{"compound": "Y3Pt2Ga9", "space_group": "No. 71", "method": "DFT-r2SCAN", "volume [Å³ per atom]": 18.3}
{"compound": "columbite-type MgV2O6", "measured": "MgV2O6 (C2/m): volume = 11.28 Å³/atom (diffraction)", "method": "DFT-r2SCAN", "volume [Å³ per atom]": 10.1}
{"compound": "TiSiO3", "space_group": "No. 12", "method": "r2SCAN+U+rVV10", "volume [Å³ per atom]": 12.2}
{"compound": "AuSi", "space_group": "No. 62", "method": "DFT-r2SCAN", "volume [Å³ per atom]": 18.8}
{"compound": "Li4Mn3O8", "space_group": "No. 166", "method": "r2SCAN+U", "volume [Å³ per atom]": 9.2}
{"compound": "LaBN2", "space_group": "No. 2", "measured": "volume = 12.64 Å³/atom (diffraction)", "method": "DFT-r2SCAN", "volume [Å³ per atom]": 12.8}
{"compound": "Ti10Sn3Sb3", "space_group": "No. 189", "method": "DFT-PBEsol", "volume [Å³ per atom]": 18.4}
{"compound": "ordered Hg0.2Cd0.8S", "space_group": "No. 160", "method": "r2SCAN+rVV10", "volume [Å³ per atom]": 25.1}
{"compound": "InGa2Te3", "space_group": "C2/m", "method": "DFT (LDA)", "volume [Å³ per atom]": 30.0}
{"compound": "Mn2CuAl3", "space_group": "No. 65", "method": "DFT-r2SCAN", "volume [Å³ per atom]": 13.5}
{"compound": "SrTiV3O10", "space_group": "No. 2", "method": "r2SCAN+U", "volume [Å³ per atom]": 13.1}
{"compound": "Ca2LaSbO6", "space_group": "No. 14", "method": "DFT-r2SCAN", "volume [Å³ per atom]": 14.0}
{"compound": "CaBi4S7", "space_group": "No. 12", "method": "r2SCAN+rVV10", "volume [Å³ per atom]": 25.5}
{"compound": "CdAlBiTe", "space_group": "No. 160", "method": "r2SCAN+rVV10", "volume [Å³ per atom]": 33.0}
{"compound": "LiMoS2", "space_group": "No. 2", "measured": "volume = 15.02 Å³/atom (diffraction)", "method": "DFT-r2SCAN", "volume [Å³ per atom]": 15.4}
{"compound": "CuRuO4", "space_group": "No. 13", "method": "DFT-r2SCAN", "volume [Å³ per atom]": 10.0}
{"compound": "Li2HfN2", "space_group": "No. 164", "method": "DFT-r2SCAN", "volume [Å³ per atom]": 9.9}
{"compound": "Sb2O(SO4)2", "space_group": "No. 92", "measured": "volume = 14.23 Å³/atom (diffraction)", "method": "DFT-r2SCAN", "volume [Å³ per atom]": 14.8}
{"compound": "InSnBr3", "space_group": "No. 161", "method": "r2SCAN+rVV10", "volume [Å³ per atom]": 33.8}
{"compound": "beta-As2Te3", "space_group": "R-3m", "measured": "As2Te3 (C2/m): volume = 28.25 Å³/atom (diffraction)", "method": "r2SCAN+rVV10", "volume [Å³ per atom]": 28.3}
{"compound": "LiNi6Si4", "space_group": "No. 187", "method": "DFT-r2SCAN", "volume [Å³ per atom]": 11.9}
{"compound": "Mn5Co3", "space_group": "Cmmm", "method": "DFT-r2SCAN", "volume [Å³ per atom]": 12.2}
{"compound": "LiGeTe2", "space_group": "P-1", "method": "DFT-r2SCAN", "volume [Å³ per atom]": 29.4}
{"compound": "CsCr(SO4)2", "space_group": "No. 12", "method": "r2SCAN+U", "volume [Å³ per atom]": 15.1}
{"compound": "ordered ZnTe0.2Se0.8", "space_group": "No. 119", "method": "DFT-HSE06", "volume [Å³ per atom]": 24.3}
{"compound": "Fe2Co5", "space_group": "C2/m", "method": "DFT-r2SCAN", "volume [Å³ per atom]": 11.2}
{"compound": "Ni6SiP", "space_group": "No. 11", "system": "treated as non-magnetic", "method": "DFT-r2SCAN", "volume [Å³ per atom]": 10.6}
{"compound": "scheelite SrWO4", "method": "r2SCANh", "volume [Å³ per atom]": 14.6}
{"compound": "L12 Mn3Ir", "space_group": "Pm-3m", "method": "DFT-r2SCAN", "volume [Å³ per atom]": 13.9}
{"compound": "Nb5Al2C3", "space_group": "R-3m", "method": "r2SCAN+rVV10", "volume [Å³ per atom]": 13.8}
{"compound": "Sr4AuZn3", "space_group": "P4/mmm", "method": "DFT-r2SCAN", "volume [Å³ per atom]": 28.8}
{"compound": "SnGe2O6", "space_group": "No. 15", "method": "r2SCAN+rVV10", "volume [Å³ per atom]": 13.1}